Simulation summary

AgMgRuF6 (space group P-31c) by DFT-r2SCAN → Ag c-axis RMS displacement at 298 K 0.109 angstrom, root mean square atomic displacement (Ag, ⊥ c, 298 K) 0.131 angstrom, Mg c-axis RMS displacement at 298 K 0.137 angstrom, root mean square atomic displacement (Mg, ⊥ c, 298 K) 0.102 angstrom, Ru c-axis RMS displacement at 298 K 0.121 angstrom, root mean square atomic displacement (Ru, ⊥ c, 298 K) 0.095 angstrom
Sc4C3 (space group I-43d) by DFT-r2SCAN → pressure shift rate of the highest-frequency vibrational mode 3.4 cm-1/GPa, −d ln ω_max/d ln V 0.67, minimum mode Grüneisen parameter for frequencies at or above 50 cm-1 0.48, B0 118 GPa [observed: bulk modulus 157 GPa]
MoCr2Si6 (space group C222) by DFT-r2SCAN → highest longitudinal-optic (LO) polar mode frequency 498 cm^-1
CuScTiS4 (space group Imma) by r²SCAN + SOC (remark: The undoped crystal's own electrons and holes change the coefficient by 10 μV/K or more up to 10²⁰ per cm³ at 300 K, up to 10²⁰ at 600 K and up to 10²⁰ at 900 K, and the second set's often at heavier doping and lower temperature too. Those values hang on the overlap, and on giving electrons and holes the same relaxation time. r2SCAN can close a real gap. HSE06 gives these bands a gap of 0.34 eV) → Seebeck coefficient S (undoped, DOS scattering, 300 K) 8 μV/K, Seebeck coefficient S (undoped, DOS scattering, 600 K) 13 μV/K, Seebeck coefficient S (undoped, DOS scattering, 900 K) 21 μV/K
Cs3RbK2Bi2 (space group P3m1), T/K = 300 by r²SCAN+rVV10 → lattice thermal conductivity 0.42 W/mK, isotope-pure lattice thermal conductivity (LTC) 0.42 W/mK, phonon thermal conductivity κph in grains of size 100 nm 0.35 W/mK, lattice component of thermal diffusivity 0.51 mm²/s, heat capacity at constant volume (Cv) 0.81 MJ/(m³ K), mode-heat-capacity-weighted average anharmonic linewidth as a percentage of frequency 5.0
Ba4Cr2WMoO12 (space group R-3m) by DFT-HSE06 → high-frequency dielectric constant 5.46, refr. index 2.34, linear birefringence 0.001, sub-bandgap reflectance 0.161, electronic polarizability αe 37.1 Å³ per formula unit
Pr2Ni2Sn (space group Immm) by DFT-r2SCAN → ρ(300 K) 57.0 μΩ·cm
NaSmS2 (space group R-3m), at 600 K by DFT-r2SCAN → median speed of the phonons responsible for heat conduction along the hardest heat-flow direction 1.9 km s⁻¹, median phonon scattering time for heat-carrying modes in the direction of poorest heat conduction 10 ps
CoCr2Se3S (space group Cm) by r²SCAN and HSE06 → elastic constant C11 105 GPa, elastic constant C12 27.2 GPa, elastic constant C13 39.5 GPa, elastic constant C22 145 GPa, elastic constant C23 53.8 GPa, elastic constant C33 130 GPa
Na3Ca3AlSb4 (space group P6_3mc), T/K = 300 by r²SCAN+rVV10 → median mean free path of heat-carrying phonons 33 nm, median heat-carrier speed 2.0 km s⁻¹, median lifetime of heat-carrying phonons 13 ps
SrCaMgP2 (space group Cmc2_1), T/K = 300 by r²SCAN+rVV10 → frequency at 50% cumulative lattice thermal conductivity 53 cm^-1, frequency at 90% cumulative lattice thermal conductivity 185 cm^-1
Cu2ZnGeSe2S2 (space group Pmn21) by r²SCAN + SOC (remark: The undoped crystal's own electrons and holes change the coefficient by 10 μV/K or more up to 10¹⁸ per cm³ at 600 K and up to 10¹⁹ at 900 K, and the second set's often at heavier doping and lower temperature too. Those values, of which some even have their sign reversed, hang on the gap, and on giving electrons and holes the same relaxation time. r2SCAN usually makes a gap too narrow. HSE06 gives these bands a gap of 1.45 eV) → thermopower S (undoped, T = 600 K) -366 μV/K, thermopower S (undoped, T = 900 K) -253 μV/K
Bi2GeSe4 (space group R3m) by r²SCAN+rVV10 and r²SCAN → longitudinal piezoelectric e constant maximised over direction 0.84 C m⁻², maximum longitudinal piezoelectric strain coefficient 29.3 pC/N, max. shear d coefficient 34.3 pC/N, abs(dh) 18.2 pC/N, piezoelectric voltage constant g33 maximized over crystal orientation 137 mV m/N, maximum k_t² 9.2 %
YZrF7 (space group P2_1), mobile holes (h⁺) by HSE06 + SOC (remark: The holes are so heavy that they may hop rather than move in bands, which the calculation assumes) → thermoelectric power (TEP) at 300 K with doping of 1e+18 per cubic centimetre 754 μV/K, thermoelectric power (TEP) at 300 K with doping of 1e+19 per cubic centimetre 555 μV/K, thermoelectric power (TEP) at 300 K with doping of 1e+20 per cubic centimetre 356 μV/K, thermoelectric power (TEP) at 300 K with doping of 1e+21 per cubic centimetre 152 μV/K
barium zinc niobium oxide (Ba3ZnNb2O9) (space group P-3m1) by DFT-r2SCAN → pressure shift rate of the highest-frequency vibrational mode 6.3 cm-1/GPa, −d ln ω_max/d ln V 1.19, minimum mode Grüneisen parameter for frequencies at or above 50 cm-1 0.42, B0 148 GPa
indium orthoniobate (InNbO4) (space group Pnc2) by DFT-HSE06 → high-frequency dielectric constant 4.53, refr. index 2.13, linear birefringence 0.116, sub-bandgap reflectance 0.130, electronic polarizability αe 9.41 Å³ per formula unit
sodium cadmium orthophosphate (NaCdPO4) (space group Pnma), T/K = 300 by DFT-r2SCAN → phonon thermal conductivity along the a axis 2.1 W/mK, b-direction phonon thermal conductivity kph 3.2 W/mK, lattice thermal conductivity along [001] 2.7 W/mK
Mg8ZnN6 (space group P6_3/mcm), mobile holes (h⁺) by r²SCAN + SOC → thermoelectric power (TEP) at 600 K with doping of 1e+18 per cubic centimetre 754 μV/K, thermoelectric power (TEP) at 600 K with doping of 1e+19 per cubic centimetre 555 μV/K, thermoelectric power (TEP) at 600 K with doping of 1e+20 per cubic centimetre 357 μV/K, thermoelectric power (TEP) at 600 K with doping of 1e+21 per cubic centimetre 160 μV/K
InAl2CrS6 (space group C2/c), T/K = 300 by DFT-r2SCAN → frequency at 50% cumulative lattice thermal conductivity 46 cm^-1, frequency at 90% cumulative lattice thermal conductivity 130 cm^-1
CaCoIrSi2 (space group I-4m2) by PBEsol + SOC → superconducting Tc (mu* = 0.10) 0.00 K, superconducting Tc (mu* = 0.16) 0.00 K
Cu2HgSiSe4 (space group Pmn21) by DFT-r2SCAN → highest longitudinal-optic (LO) polar mode frequency 417 cm^-1
Be3Mn4Ge3O12S (space group P-43n) by r²SCAN+U and HSE06 → high-frequency dielectric constant 3.12, ε0 − ε∞ 3.71, refr. index 1.77, linear birefringence 0.000, sub-bandgap reflectance 0.077, electronic polarizability αe 29.9 Å³ per formula unit
YAg3P2S8 (space group C2/c) by DFT-HSE06 → high-frequency dielectric constant 5.28, refr. index 2.30, linear birefringence 0.148, sub-bandgap reflectance 0.155, electronic polarizability αe 43.8 Å³ per formula unit
Ba7SrTi8O24 (space group I4mm), mobile holes (h⁺) by HSE06 + SOC → thermoelectric power (TEP) at 600 K with doping of 1e+18 per cubic centimetre 708 μV/K, thermoelectric power (TEP) at 600 K with doping of 1e+19 per cubic centimetre 509 μV/K, thermoelectric power (TEP) at 600 K with doping of 1e+20 per cubic centimetre 312 μV/K, thermoelectric power (TEP) at 600 K with doping of 1e+21 per cubic centimetre 122 μV/K